When SrSbAsO6 (space group P312) is calculated with SCAN, the theoretical band gap is 3.73 eV. We ran DFT (PBEsol) on monoclinic In3AlSb4 (space group No. 15) and found that its theoretical band gap is 0.00 eV. We ran HSE06 hybrid DFT on orthorhombic HgMg2Te3 (space group No. 44) and found that its theoretical band gap is 2.06 eV. We ran HSE06+D3(BJ) on trigonal Mo3Se2Te4 (space group No. 156) and found that its theoretical band gap is 0.68 eV. We ran DFT-LDA on tetragonal Ta5Ni (space group No. 123) and found that its theoretical band gap is 0.00 eV. We ran MN15-L on α-lead(II) oxide (space group No. 129) (-1% strain applied along the [110] axis) and found that its theoretical band gap is 1.44 eV. When PbO (P4/nmm) is measured, the band gap is 1.94 eV (an indirect gap, at 300 K, by optical absorption, on a single crystal). When trigonal Mg3HgZn4Se8 (space group No. 156) (biaxial ε_∥ = -3%, (0001) plane) is calculated with r2SCAN meta-GGA, the theoretical band gap is 0.95 eV. When high-temperature cubic Ni3Sn is calculated with DFT (PBEsol), the theoretical band gap is 0.00 eV. Experiment gives Ni3Sn (P63/mmc) a band gap of 0 eV (a metal, no gap). We ran DFT-LDA on monoclinic Ge2Sn2TeSSe2 (space group No. 8) (under 2 GPa pressure) and found that its theoretical band gap is 0.24 eV. When Pb2CdS2Se (space group Imm2) (+2.25% shear strain between [001] and [100]) is calculated with DD-r2SCANH+SOC, the theoretical band gap is 0.89 eV. We ran r2SCAN+D3(BJ) on HgInTeI (space group P3m1) and found that its theoretical band gap is 1.14 eV. When rhombohedral CS14 (space group No. 166) (under 3 GPa pressure) is calculated with r2SCAN0, the theoretical band gap is 4.18 eV.